Fe2Mn3Pt2Ni [Pmm2, no. 25], biaxial ε_∥ = +3%, (001) plane
functional: GGA-PBEsol
a-axis length: 2.975 Å
unit-cell parameter b: 5.875 Å
lattice parameter c: 5.692 Å
crystal density: 12.11 g cm⁻³
⟨d_NN⟩: 2.479 Å
minimum first-shell distance around Pt: 2.600 Å

Y3BiO6 [R-3, no. 148]
functional: r²SCAN
a-axis length: 9.689 Å
lattice parameter c: 11.49 Å
crystal density: 6.100 g cm⁻³
⟨d_NN⟩: 2.249 Å

Ba3FeSn2O9 [P-3m1, no. 164]
functional: AM05
mean density of states in a window of roughly ±0.4 eV centred on E_F: 0.144 states/eV per atom
DOS spin polarization near E_F: 26.35 %
largest atomic spin magnetic moment: 3.170 μB

Sc2SbS [R-3m, no. 166]
functional: MACE-MPA-0 (machine-learned potential)
remark: without LO-TO splitting
highest phonon wavenumber at q = 0 (without LO–TO splitting): 255 cm⁻¹

TaNbRh6 [P4/mmm, no. 123], biaxially strained by -4.5% in the (001) plane, cell otherwise fixed
functional: r²SCAN
reflectance at 589 nm: 61.41 %
RI at 589 nm: 5.336
imaginary part of the refractive index at 589 nm: 3.895
RI at 193 nm: 0.854
imaginary part of the refractive index at 193 nm: 2.829

NiAs-type ZrTe [P63/mmc]
functional: r²SCAN
volume: 24.1 Å³ per atom
lab value: volume = 22.75 Å³/atom (diffraction)

SrCa3Cu4 [P3m1, no. 156], under uniaxial strain of +1% in the [1-100] direction
functional: HSEsol
theoretical bandgap energy: 0.00 eV

Ge3Si4C3 [R3m, no. 160]
functional: BLYP
remark: doubtful: it includes the strain energy of another functional's geometry
formation enthalpy: 0.52 eV/atom

Cu4Hg2SiGeS4Se4 [P1, no. 1], at a pressure of 8 GPa
functional: GGA-PBEsol
harmonic average of the effective mass of holes over crystal directions: 0.360 m_e

Si3Se4 [C2/m, no. 12]
functional: PET-OMAD-S (machine-learned potential)
volume: 20.1 Å³ per atom

Fe3CoPtNi7 [Pmmm], +0.5% biaxial strain in the (001) plane
functional: HSE12s
theoretical bandgap energy: 0.00 eV

Cu6SnO8 [Fm-3m, no. 225], at a pressure of 6 GPa
functional: GGA-PBEsol
volume: 12.2 Å³ per atom